Computed values

formula, symmetry, system, functional, remark, result, experimental value
hexagonal Na6SbBi, "P-6m2, no. 187", -, PBE0, -, calculated min. direct gap 1.213 eV, -
CaF2-type NiSi2, -, -, DFT (PBE), -, E_form -0.35 eV per atom, formation enthalpy -87 kJ/mol
Ni4SiGe3, Pm, +2.4% shear strain between [001] and [100], DFT (PBE), -, mean density of states in a window of roughly ±0.2 eV centred on EF 0.284 states/eV per atom, -
monoclinic Ga3AlIn4P6As2, "Pm, no. 6", "(001) biaxial strain, ε = -0.8%", SevenNet-l3i5 (machine-learned potential), -, average volume per atom 24.1 A^3/atom, -
YAlN2, P3m1, -, DFT (PBE), doubtful: it includes the strain energy of another functional's geometry, E_form -1.45 eV per atom, -
monoclinic NaOH, -, -1% [100] uniaxial strain, DFT (PBE), without LO-TO splitting, highest phonon wavenumber at q = 0 (without LO–TO splitting) 3716 cm-1, -
trigonal V3WSe6Te2, "P3m1, no. 156", -, rev-vdW-DF2, -, mean density of states in a window of roughly ±0.4 eV centred on EF 0.453 states/eV per atom; spin polarisation near the Fermi level -19.94 %; highest spin magnetic moment among all atomic sites 0.879 Bohr magnetons, -
Fe2PCl, -, two-dimensional (2D) nanosheet, DFT (PBEsol), -, mean density of states in a window of roughly ±0.2 eV centred on EF 0.740 states/eV per atom; spin polarisation near the Fermi level -2.69 %; highest spin magnetic moment among all atomic sites 2.158 Bohr magnetons, -
monoclinic Ga2PAs, "Cm, no. 8", "(010) biaxial strain, ε = +2.4%", PBE0@PBE, -, calculated energy gap 1.36 eV, "unstrained Ga2PAs (alloy, F-43m): band gap 2.0 eV (300 K)"
CoPd, P4/mmm, spins alternating (110) planes, DFT (PBEsol), -, calculated energy gap 0.00 eV, "Pd0.5Co0.5 (alloy): band gap 0 eV (metallic, no gap)"
In2SeS, -, sheet, PBE+D3(BJ), doubtful, E_vac − E_CBM 4.51 eV, -
AlBiFe2O6, R3, -, DFT (PBEsol), -, average volume per atom 10.8 A^3/atom, -